SnHg₂Se₂Te (#156), at 1.5 GPa
functional: PBE
atomic volume: 26.1 Å³/atom

Ga₄TeSe₂S (#156)
functional: HSE06
calculated band gap E_g: 1.36 eV

AlScGaInO₆ (#146), +3% uniaxial strain along [0001]
functional: PBE
strain energy: 6.526 meV atom⁻¹
uniaxial normal stress (compression negative): 6.672 GPa

21R-SiC, +0.75% uniaxial strain along [0001]
functional: PBEsol
electron effective mass: 0.51 m0
experimental value: unstrained SiC (α, wurtzite, P63mc): electron mass 0.6 m_e

fcc La (Fm-3m)
functional: PBE
lattice parameter a: 5.279 Å
mass per unit volume: 6.271 g/cm³
avg. NN distance r_NN: 3.733 Å
experimental value: a = 5.303 Å (β (ccp)), density 6.19 g/cm³ (β (fcc, A1), phase stable above 310 C)

SiO₂ (#15)
functional: Tersoff (force field)
atomic volume: 16.0 Å³/atom
experimental value: volume 17.22 Å³/atom (diffraction)

TiPbO₂Se (#123)
functional: PBE+U
calculated smallest valence-to-conduction band gap at the same k-point: 0.272 eV

Pd₃Li₂SO₈ (#166)
functional: r2SCAN+rVV10
atomic volume: 10.8 Å³/atom